SevenNet-0 (machine-learned potential) predicts that GaYB2O6 [R-3, #148] has a C44 of 56.28 GPa, a ν_VRH of 0.311, a longitudinal wave velocity of the polycrystalline aggregate of 7.298 km s⁻¹, a shear sound speed (polycrystalline) of 3.824 km s⁻¹ and a θ_D from the mean sound velocity of 582.4 K. In the lab, Al0.5Ga1.5O3 (alloy, monoclinic beta, C2/m) shows a band gap of 5.15 eV (film, XPS energy loss onset). HSE06@PBE predicts that Ga3AlO6 [R3, #146] (+3% biaxial strain in the (0001) plane, other dimensions held) has a calculated band gap of 4.3 eV. rev-vdW-DF2 predicts that Hf12Te3S [P1] (+3.6% biaxial strain in the (001) plane) has a mean density of states in a window of roughly ±0.4 eV centred on E_F of 0.666 states/eV per atom. MACE-MPA-0 (machine-learned potential) predicts that GaNi4Zr2Sb [P-3m1, #164] (+1% uniaxial strain along [1-100]) has an energy difference ΔE with respect to the unstrained lattice of 0.869 meV per atom and a stress along the uniaxial loading direction (positive for tension) of 1.804 GPa. hybrid DFT (HSE06) predicts that Bi2SnPb [I-42d, #122] (remark: doubtful: it includes the strain energy of another functional's geometry) has a ΔH_f of 0.2 eV/atom. PET-OMat-S (machine-learned potential) gives SnFe8 [I4/mmm, #139] a lowest ω_opt(Γ) (< 0 if imaginary) of -37.08 cm^-1. vdW-DF2 predicts that Ti2WAl2 [P4/mbm] has a calculated band gap of 0.0 eV. rev-vdW-DF2 gives Ti4S2Se5Te [P3m1, #156] (on the lattice of Zr4S2Se5Te) a reflectance at 589 nm of 36.66 %, a n(589 nm) of 2.614, an extinction coefficient at 589 nm of 1.857, a n(193 nm) of 1.308 and an extinction coefficient at 193 nm of 1.121. vdW-DF3-opt1 gives Pt3SSe5 [P31m, #157] (+1.5% uniaxial strain along [11-20]) an energy difference ΔE with respect to the unstrained lattice of 1.602 meV per atom and a stress along the uniaxial loading direction (positive for tension) of 1.915 GPa. hybrid DFT (HSE06) gives CoMn2N [P-6m2, #187] (on the lattice of Mn2IrN) a total magnetic moment per atom of 2.0 μB per atom. DFT-LDA gives Mg3NbIr4 [I4/mmm] (remark: doubtful: it includes the strain energy of another functional's geometry) a ΔH_f of -0.5 eV/atom. WC gives Fe14AlGe [Cmmm] a total magnetic moment per atom of 1.7 μB per atom.